First-principles data

Measurements on MgF2 (P42/mnm) find a band gap of 12.4 eV (reflectance). Calculations on fluorite-type MgF2 with DD-r²SCANH yield a calculated electronic band gap of 12.3 eV.
With optB88-vdW, we obtain for the WGeAs (1 1 0) surface [C2/m, no. 12] (12.1 Å film) a calculated electronic band gap of 0.0 eV.
With hybrid DFT (HSE06), we obtain for Na2LaYTe2S2 [P2/m, no. 10] a calculated electronic band gap of 2.1 eV.
Calculations on TaTe2Br2 [C2/m, no. 12] with hybrid DFT (HSE06) yield a calculated electronic band gap of 0.0 eV.
With hybrid DFT (HSE06), we obtain for the (0001) surface of Rh2Cu2Zn3 [R-3m] (6.0 Å film) a calculated electronic band gap of 0.0 eV.
With DFT (r2SCAN), we obtain for the Cs2RbGaF6 (1 1 0) surface [Fm-3m, no. 225] (12.9 Å film) a calculated electronic band gap of 6.2 eV.
With optPBE-vdW, we obtain for TiIrNi2Ge2 [P4mm, no. 99] a calculated electronic band gap of 0.0 eV.
With DFT (r2SCAN), we obtain for SnSi5Ge8 [Cm, no. 8] a calculated electronic band gap of 0.5 eV.
Measurements on bulk BaNb2O6 (C2221) find a band gap of 3.77 eV (powder, diffuse reflectance). With HSEsol, we obtain for the (100) surface of BaNb2O6 [Pbam] (12.1 Å film) a calculated electronic band gap of 3.7 eV.
With DFT (r2SCAN), we obtain for the (110) surface of Rh4PtGa5 [P4/mmm] (8.3 Å film) a calculated electronic band gap of 0.0 eV.
Calculations on Ag4Al3 [R3] with DFT (r2SCAN) yield a calculated electronic band gap of 0.0 eV.
Calculations on Sn6PbGeSi4 [C222, no. 21] with PBEsol+D3 yield a calculated electronic band gap of 0.0 eV.
As measured, bulk ZrS2 (P-3m1) has a band gap of 1.82 eV. Calculations on the ZrS2 (0 0 1) surface [Fd-3m, no. 227] (10.3 Å film) with DFT (r2SCAN) yield a calculated electronic band gap of 1.0 eV.
Calculations on the HPbOI (0 1 0) surface [Pnma, no. 62] (8.3 Å film) with hybrid DFT (HSE06) yield a calculated electronic band gap of 3.7 eV.
With PBEsol+SOC, we obtain for the UCuPO (1 0 0) surface [P4/nmm, no. 129] (3.7 Å film) a calculated electronic band gap of 0.0 eV.
With hybrid DFT (HSE06), we obtain for HfTiMoNi [P4mm, no. 99] a calculated electronic band gap of 0.0 eV.